[PBEsol] Cs2KZrOBr5 (I4mm) (remark: doubtful): electron effective mass m* = 1.64 m_e
[HSE06] SnGeSi₄ (P3m1), at 2 GPa: theoretical minimum vertical band gap = 0.999 eV
[PET-OMAD-S (machine-learned potential)] Mo₂VHf₂ (R3̄m), +3.6% uniaxial strain along [11-20]: minimum optical phonon frequency ω_min at the Γ point (imaginary modes negative) = 121.1 cm^-1
[r2SCAN] thallium(I) hexafluorophosphate (R3̄), on the lattice of TlAsF6 (remark: doubtful: two programs disagree under PBEsol): theoretical minimum vertical band gap = 6.750 eV
[HISS] Hf2Ge (I4/mcm), -2% biaxial strain in the (001) plane: theoretical band gap = 0.00 eV [experiment: unstrained Hf2Ge (I4/mcm): band gap 0 eV (metallic, no gap)]
[HSE06] Pd₃Co (P4/mmm), +2% biaxial strain in the (001) plane, other dimensions held (remark: doubtful): strain energy E_s = 9.667 meV/atom
[PBEsol] SnIn₂Se₄ (C2/m): Voigt–Reuss–Hill shear modulus = 19.49 GPa, modulus of elasticity (Hill average) = 50.73 GPa, Poisson's ratio (Hill) = 0.302, polycrystalline longitudinal sound velocity = 3.409 km s⁻¹, aggregate shear-wave velocity V_S = 1.817 km s⁻¹, Debye temperature from elastic wave velocities = 202.2 K
[PET-OMAD-S (machine-learned potential)] In₄BPSb₄ (R3m): minimum optical phonon frequency ω_min at the Γ point (imaginary modes negative) = 23.69 cm^-1